How well do first-principles methods describe Rb3Pr3P4S16 (P-1)?

Volume: calculated: r²SCAN+rVV10 26.58 Å³/atom | lab: 26.72 Å³/atom (diffraction)